Computed values

formula  space group  case  method  remark  result  experiment
BiHgRbBr6  No. 149  -  r2SCAN  -  one-third of the trace of the high-frequency dielectric tensor 3.537; long-wavelength refractive index n_∞ averaged over polarisation directions 1.881; extraordinary minus ordinary refractive index -0.228  -
Hf2S3Se  No. 164  -  rVV10  without LO-TO splitting  highest Γ-point phonon frequency 319 cm^-1  -
VB3  No. 166  -  PET-OMat-S (machine-learned potential)  -  stiffness matrix element C44 214.2 GPa; polycrystalline Poisson's ratio ν (Hill average) 0.170; speed of sound (longitudinal, polycrystalline) 11.10 km s⁻¹; polycrystalline shear wave velocity 6.995 km s⁻¹; θ_D^el 1125 K  -
Al2MgHf  No. 123  fixed HfZnAl2 cell  optB88-vdW  -  density of states within about 0.2 eV of the Fermi energy 0.248 states/eV per atom; average band velocity magnitude at E_F 8.060 10⁵ m/s  -
AuFeF6  No. 148  (10-10) biaxial strain, ε = -0.8%  MACE-MPA-0 (machine-learned potential)  without LO-TO splitting  highest Γ-point phonon frequency 619 cm^-1  -
HfAg2LiNaS4  No. 111  (001) biaxial strain, ε = +2%  DSH  -  calculated minimum direct band gap 4.795 eV  -
Sc2O  No. 70  -  r2SCAN  -  unit-cell parameter a 6.179 Å; b lattice parameter 6.179 Å; unit-cell parameter c 9.747 Å; theoretical density 3.780 g/cm³; ⟨d_NN⟩ 2.191 Å; mean nearest-neighbour (NN) distance of scandium for a coordination number of 3 2.216 Å  -
NiAg3  C2/m  -  HSE06  -  density of states within about 0.4 eV of the Fermi energy 0.246 states/eV per atom; largest local magnetic moment (spin contribution) 1.008 μB  -
Sr4SeS3  Cmmm  -  HISS+SOC  -  mean atomic volume 28 A^3/atom  -
ZnNaAsO4  No. 82  -  HSE12s  -  calculated electronic band gap 5.5 eV  -
SnAgCsCl6  No. 149  strained +2.25% in shear between [11-20] and [1-100]  r2SCAN  without LO-TO splitting  highest Γ-point phonon frequency 296 cm^-1  -
K2BaW2O8  R-3m  -  PBEsol  doubtful  hole effective mass m_h* harmonically averaged over directions 3.997 mₑ  -
AlGa2As3  No. 156  at p = 1 GPa  PBEsol  -  lowest zone-centre optic mode frequency (negative when imaginary) 57.06 cm^-1; mean κ_lat (T = 300 K) 32.96 W m-1 K-1; κ_ph(300 K) perpendicular to the c axis 35.55 W m-1 K-1; orientation-averaged phonon thermal conductivity at 300 K for isotopically pure material 33.41 W m-1 K-1  -
Zn6STe5  No. 21  -  PBEsol  -  hole effective mass m_h* harmonically averaged over directions 0.238 mₑ; isotropic shear modulus μ (Hill approximation) 25.34 GPa; VRH Young's modulus 65.69 GPa; polycrystalline Poisson's ratio ν (Hill average) 0.296; speed of sound (longitudinal, polycrystalline) 3.957 km s⁻¹  -
PdZrBa2O6  No. 225  -  HSE06  -  calculated electronic band gap 2.8 eV  -
LiLa2NbO6  P21/c  +3% shear strain between [001] and [010]  PBEsol  -  E_strain 2.332 meV/atom; shear stress component 1.966 GPa  -
PdAgCu  P3m1  -  HSE06  -  density of states within about 0.2 eV of the Fermi energy 0.278 states/eV per atom; average band velocity magnitude at E_F 10.17 10⁵ m/s  -
Mn2AlGe  I4mm  +1% uniaxial strain along [110]  r2SCAN  -  lowest zone-centre optic mode frequency (negative when imaginary) 114.6 cm^-1  -
AlErO3  No. 167  -  r2SCAN  without LO-TO splitting  highest Γ-point phonon frequency 783 cm^-1  -
YBa3  No. 123  -  WC  doubtful: it relaxed to a cell whose proportions differ from the given one's by over 8%  formation energy per atom 0.1 eV/atom  -
CdCaBaTe3  No. 63  -  r2SCAN  -  average electron effective mass 0.42 mₑ  -
CdAg2GeS2Te2  No. 42  -  r²SCAN+SOC  doubtful: the gap is so narrow that the bands may be crossed or inverted  calculated electronic band gap 0.0 eV  -
L12 Rh3Ta  -  -  PBEsol  -  mean atomic volume 14 A^3/atom  volume 14.38 Å³/atom (diffraction)
Y3CdN  No. 221  -  HSE06  -  density of states within about 0.2 eV of the Fermi energy 0.342 states/eV per atom; isotropic shear modulus μ (Hill approximation) 67.98 GPa; VRH Young's modulus 161.9 GPa; stiffness matrix element C11 169.4 GPa; stiffness matrix element C12 46.23 GPa; stiffness matrix element C44 72.61 GPa  -
SnPb3C2Ge2  Pmm2  +1.6% biaxial strain in the (001) plane  r²SCAN+SOC  -  density of states within about 0.2 eV of the Fermi energy 0.235 states/eV per atom; E_strain 3.426 meV/atom; mean in-plane stress σ_∥ (positive = tensile) 1.343 GPa  -
MgAl2GeO6  R3  -  r2SCAN  -  theoretical density 4.540 g/cm³; ⟨d_NN⟩ 1.873 Å; unit-cell parameter a 4.864 Å; unit-cell parameter c 13.22 Å; mean bond length between the Al site and its 6 nearest neighbours 1.926 Å  -
In2AlYF8  No. 2  -  PBEsol  doubtful: the cell and its end members may not have kept one structure  mixing energy relative to AlInF4 and YInF4 in the C2/c structure -4.136 meV/atom  -
Ir3Fe  No. 139  -  OFR2  -  density of states within about 0.2 eV of the Fermi energy 0.885 states/eV per atom; average band velocity magnitude at E_F 3.912 10⁵ m/s; spin polarization around the Fermi energy 9.83 %; largest local magnetic moment (spin contribution) 2.852 μB  -
GaBrI2  No. 12  at p = 4.5 GPa  r²SCAN+D3(BJ)  -  lowest zone-centre optic mode frequency (negative when imaginary) 32.19 cm^-1  -
Sn3SeS5  No. 146  -  optPBE-vdW  -  average electron effective mass 0.43 mₑ  -
Ti6O  No. 162  (11-20) biaxial strain, ε = -2%  r2SCAN  without LO-TO splitting  highest Γ-point phonon frequency 532 cm^-1  -
Cd6SeS3Te2  C2  +1.2% shear strain between [100] and [010]  AM05  -  calculated minimum direct band gap 0.510 eV  -